Calculated properties

1. ScInN₂ (space group P4/mmm, #123): PBEsol hole eff. mass (directional harmonic avg.) 0.506 m_e, Hill-averaged shear modulus G_H 121.1 GPa, isotropic Young's modulus in the Voigt–Reuss–Hill (VRH) scheme 300.9 GPa, second-order elastic constant C11 383.7 GPa, second-order elastic constant C12 82.60 GPa
2. zinc-blende ZnS: rSCAN hole eff. mass (directional harmonic avg.) 0.398 m_e; vs experiment: hole mass 0.59 m_e (zincblende, 300 K)
3. In3GaP4 (space group P-43m): LAK hole eff. mass (directional harmonic avg.) 0.225 m_e, ΔH_mix relative to InP (F4̄3m) and GaP (F4̄3m) 19.97 meV atom⁻¹
4. zinc-blende boron phosphide (space group F4̄3m, #216), P = 5 GPa: PBE hole eff. mass (directional harmonic avg.) 0.282 m_e, Hill-averaged shear modulus G_H 169.0 GPa, isotropic Young's modulus in the Voigt–Reuss–Hill (VRH) scheme 386.4 GPa, second-order elastic constant C11 362.7 GPa, second-order elastic constant C12 89.32 GPa; vs experiment: BP (F-43m) at ambient pressure: shear modulus 136 GPa, Young's modulus 324 GPa, C11 354 GPa (single crystal, picosecond interferometry at room temperature); BP (zincblende, F-43m) at ambient pressure: C12 100 GPa (298 K, Brillouin scattering)
5. zinc-blende cadmium selenide, uniaxial [001] strain of -1.6%: rSCAN hole eff. mass (directional harmonic avg.) 0.218 m_e, elastic strain energy 0.564 meV atom⁻¹, stress along the uniaxial loading direction (positive for tension) -0.379 GPa; vs experiment: unstrained CdSe (P63mc): hole mass 0.6 m_e (density-of-states)
6. NaCl-type strontium telluride: PBE hole eff. mass (directional harmonic avg.) 0.360 m_e
7. vacancy-ordered double perovskite cesium hexachlorostannate (space group Fm3̄m, #225): PBEsol (remark: doubtful) hole eff. mass (directional harmonic avg.) 1.677 m_e
8. GaYN₂ (space group P4̄m2, #115): PBEsol hole eff. mass (directional harmonic avg.) 1.375 m_e, Hill-averaged shear modulus G_H 32.80 GPa, isotropic Young's modulus in the Voigt–Reuss–Hill (VRH) scheme 91.15 GPa, second-order elastic constant C11 225.2 GPa, second-order elastic constant C12 69.03 GPa
9. HgZnS2 (space group P3m1): PBE hole eff. mass (directional harmonic avg.) 0.157 m_e
10. NaNCO (space group R3m, #160), +1.5% (0001) biaxial strain: mBJ hole eff. mass (directional harmonic avg.) 3.402 m_e
11. indium(I) iodide (space group Cmcm, #63): PBEsol hole eff. mass (directional harmonic avg.) 0.189 m_e, Hill-averaged shear modulus G_H 11.09 GPa, isotropic Young's modulus in the Voigt–Reuss–Hill (VRH) scheme 28.32 GPa, ν (Hill average) 0.276, longitudinal sound speed in the polycrystalline material 2.489 km/s
12. zinc-blende cadmium telluride, +1.2% (001) biaxial strain: PBE hole eff. mass (directional harmonic avg.) 0.124 m_e, elastic strain energy 1.204 meV atom⁻¹, average of the two in-plane principal stresses (tension taken as positive) 0.441 GPa; vs experiment: unstrained CdTe (F-43m): hole mass 0.72 mₑ (of the heavy hole)
13. BeZnS₂ (space group P3m1, #156), uniaxial [0001] strain of +2%: LDA (VWN) hole eff. mass (directional harmonic avg.) 0.523 m_e
14. rock-salt calcium sulfide (space group Fm3̄m, #225), P = 2 GPa: PW91 hole eff. mass (directional harmonic avg.) 0.480 m_e
15. B1 strontium oxide, (111) in-plane biaxial strain of +1%, no out-of-plane cell relaxation: GLLB-SC (remark: doubtful) hole eff. mass (directional harmonic avg.) 1.340 m_e
16. cubic rubidium selenide, P = 1 GPa: r2SCAN (remark: doubtful) hole eff. mass (directional harmonic avg.) 2.467 m_e